Computed values

DFT (LDA) run on HfSn₃O₈ [#115] finished: calculated band-gap energy = 1.31 eV
DFT-r2SCAN run on NbSi₄C₃Ge₂ [#156], at 12 gigapascals finished: calculated band-gap energy = 0.00 eV
HSEsol run on LuAl₃O₆ [#146] finished: calculated band-gap energy = 6.61 eV
DFT-PBE run on SiO₂ [#181], +1.6% (0001) biaxial strain, out-of-plane dimension fixed finished: calculated band-gap energy = 5.65 eV [expt.: unstrained SiO2 (phase not stated): band gap 8.95 eV]
rev-vdW-DF2 run on In2GaSeS3 [P3m1] finished: calculated band-gap energy = 0.00 eV
PBEsol+D3(BJ) run on argutite (GeO₂), at 8 gigapascals finished: calculated band-gap energy = 1.72 eV [expt.: GeO2 (rutile, P42/mnm) at ambient pressure: band gap 4.68 eV]
vdW-DF-C09 run on Ge₃Pb₅O₈ [#44], using the Cd₃Pb₅O₈ cell parameters (remark: doubtful: it relaxed to a cell whose proportions differ from the given one's by over 8%) finished: calculated band-gap energy = 0.91 eV
optB88-vdW run on BaSrTi₂O₆ [#160], ε_biax = -0.8% in the (0001) plane finished: calculated band-gap energy = 2.32 eV [expt.: BaSrTi2O6 (alloy, Pm-3m): band gap 3.46 eV (film, optical absorption edge)]
rev-vdW-DF2 run on W₂MoGe₃Si₃ [#8], ε_biax = +1.5% in the (001) plane finished: calculated band-gap energy = 0.00 eV
HSE06@PBE run on Mg₃CdZn₄O₈ [#6] finished: calculated band-gap energy = 2.88 eV
DFT-PBE run on δ2-MoN, under uniaxial strain of -1% in the [1-100] direction finished: calculated band-gap energy = 0.00 eV [expt.: unstrained MoN (phase not stated): band gap 0 eV (a metal, no gap)]
HSE06@PBE run on RbKSn2O3 [R-3m], +1% biaxial strain in the (0001) plane, other dimensions held finished: calculated band-gap energy = 1.68 eV